Computed values

DFT-r2SCAN gives ZrGeHf4O12 in I222 (remark: doubtful) a hole mass (harmonic mean over directions) of 2.764 m_e.
DFT-PBE gives the Mo1 Si6 W2(001) surface in C222 (19.8 Å thick film) a work function of 4.36 eV.
As measured, MgV2O6 (C2/m) has a volume of 11.28 Å³/atom (diffraction). DFT (LDA) gives magnesium metavanadate in C2/m a volume of 10.5 Å³ per atom.
DFT-PBE gives the Ge1 Si3(11-20) surface in R3m (H-passivated thin film, t = 3.9 Å) a distance between the film's outermost nuclei other than H of 1.955 Å and a shortest distance between two atoms other than H of 2.352 Å.
As measured, TiC (Fm-3m) has a mean surface energy of 1.19 J/m² (polycrystal). SevenNet-l3i5 (machine-learned potential) predicts that the zinc-blende titanium monocarbide(110) surface (8.3 Å thick film) has a surface energy of 1.77 J/m².
PBE+D3(BJ) gives a sheet of AlVTe4 in P2/m (1 layer) a mean distance to the nearest neighbour of 2.732 Å, a height between the outermost atoms of 3.563 Å, a lattice constant a of 3.321 Å and a lattice constant b of 7.016 Å.
AM05 gives a neutral missing C atom (next to 3 Nb and 3 W) in C4 Nb1 Ta1 W2 in P3m1 (32-atom cell, chemical potentials of the pure elements) (remark: doubtful: it includes the strain energy of another functional's geometry) a formation energy of 0.51 eV.
DFT-PBEsol gives Ga incorporated on the Si sublattice in Cd1 Ge1 O6 Si1 Zn1 in R3 (1 of 4 replaced) a net spin moment of the cell of 1 μB and a largest spin moment on one atom of 0.077 μB.
DFT (LDA) gives the B1 Be1 Ti1(11-20) surface in P-6m2 (4.9 Å thick film) (remark: doubtful: it includes the strain energy of another functional's geometry) a surface energy of 3.71 J/m².
MS2 gives Ge3 Pt8 Si5 in Pm a density of states within about 0.4 eV of the Fermi level of 0.267 states/eV per atom.
PBE+D3 predicts that the pyrite-type copper disulphide(001) surface (8.6 Å thick film) has a work function of 5.05 eV.
revPBE gives I incorporated on the Se sublattice in antifluorite dilithium selenide in Fm-3m (1 of 16 replaced) a calculated widest gap near the Fermi level of 3.498 eV and a calculated gap between filled and empty levels of 0.000 eV.